In3GaP4 (R-3m), at 3 GPa / DFT (r2SCAN) / lattice constant a 3.779 Å / lattice constant c 37.09 Å / density 5.842 g/cm³ / mean distance to the nearest neighbour 2.654 Å / shortest distance from Ga to its first shell of neighbours 2.576 Å / longest distance from Ga to its first shell of neighbours 2.576 Å
Ti2CoPtSi2 (R3m) / hybrid DFT (HSE06) / calculated band gap 0.00 eV
PtAu₅ (P6̄2m, hexagonal) / DFT (LDA) / density of states within about 0.2 eV of the Fermi level 0.339 states/eV per atom
Cs2CuTlF6 (Fm-3m) / hybrid DFT (HSE06) / magnetic moment 0.20 μB/atom
Mg3Pd4Sn2 (P-3m1) / DFT (r2SCAN) / formation energy -0.61 eV/atom
Rb₂Li₂SeTe (P4mm, tetragonal) / DFT (r2SCAN) / volume 29.5 Å³/atom
Mg2GdAg (I4/mmm) / vdW-DF2 / volume 23.6 Å³/atom
MgHg₂Be₂Te₅ (Imm2, orthorhombic) / r2SCANh / calculated smallest direct gap 1.434 eV
Heusler-type Mn₃Si, uniaxially strained by +1% along [111] / v2-sregTM / magnetic moment 0.75 μB/atom
NaAgO₂ (Cmcm, orthorhombic) / SevenNet-l3i5 (machine-learned potential) / formation energy -0.64 eV/atom
Ag2HgSnSTe3 (Cm), +0.8% biaxial strain in the (010) plane / DFT (r2SCAN) / volume 31.6 Å³/atom
CeZnIn (P6₃/mmc, hexagonal), under biaxial strain of +1.5% in the (112̄0) plane / DFT-PBEsol (remark: doubtful) / density of states within about 0.2 eV of the Fermi level 2.372 states/eV per atom
CdHgS₂ (Cm, monoclinic) / MACE-MPA-0 (machine-learned potential) / volume 26.7 Å³/atom
ZrTiGeSi₃ (C2, monoclinic), uniaxially strained by +1.2% along [001] / DFT-PBEsol / volume 15.6 Å³/atom
VReFe₄ (F4̄3m, cubic), under biaxial strain of +1% in the (001) plane / DFT-PBEsol / energy relative to the unstrained cell 3.352 meV/atom / mean in-plane stress, positive in tension 4.407 GPa
PtSi (P6₃/mmc, hexagonal) / OFR2 / density of states within about 0.2 eV of the Fermi level 0.349 states/eV per atom / mean Fermi velocity 8.840 10⁵ m/s
P₄SO₆ (P2₁/c, monoclinic), at p = 1 GPa / HSE06+D3(BJ) / volume 14.7 Å³/atom
CaCdCu4O6 (Pmm2), on the lattice of SrCaCu4O6 / GAM / density of states within about 0.4 eV of the Fermi level 0.333 states/eV per atom
Al₇P₆Sb (Cm, monoclinic), at p = 0.5 GPa / MACE-MPA-0 (machine-learned potential) / volume 21.6 Å³/atom
stannite-type Cu₂CdSnTe₄, +3% strain along [110], no Poisson relaxation / Hartree-Fock (remark: doubtful) / calculated smallest direct gap 6.016 eV
Nb₂MoO₈ (Cmm2, orthorhombic) / PBEsol0 / calculated smallest direct gap 3.628 eV / median energy of the optical transitions 7.473 eV
CrNi₂Ga (P4/mmm, tetragonal) / DFT-PBEsol / lowest optical phonon at the zone centre (negative if imaginary) 165.2 cm⁻¹
epsilon-Fe₃N, FM configuration / DFT (r2SCAN) (remark: doubtful) / volume 10.3 Å³/atom [lab value: Fe3N (P6322): volume 10.58 Å³/atom (diffraction)]
InGa3N2As2 (R3m) / DFT (r2SCAN) / volume 17.9 Å³/atom
MnGa₂Al₆ (P6̄2m, hexagonal), uniaxially strained by -1% along [0001] / DFT (LDA) / density of states within about 0.2 eV of the Fermi level 0.304 states/eV per atom
La2Pt2CuAuZn4 (P-4m2) / WC / density of states within about 0.2 eV of the Fermi level 0.557 states/eV per atom
KAg2PS4 (I-42m) / optB88-vdW / volume 22.9 Å³/atom [lab value: volume 22.56 Å³/atom (diffraction)]
W₇Co₆ (R3̄m, rhombohedral) / PET-OMAD-S (machine-learned potential) / volume 12.9 Å³/atom
AgCr₄MnSe₈ (F4̄3m, cubic), under biaxial strain of -2.4% in the (001) plane / DFT-PBEsol / calculated band gap 0.00 eV
C₃H₅N₉ (P1̄, triclinic), at p = 3 GPa / HSE06+D3(BJ) / calculated smallest direct gap 4.417 eV
LaTiNO2 (Pmma) / DFT-PBEsol / hole mass (harmonic mean over directions) 0.425 m_e
BaSrZn₂ (R3m, rhombohedral) / DFT-PBEsol (remark: without LO-TO splitting) / highest zone-center phonon 159 cm-1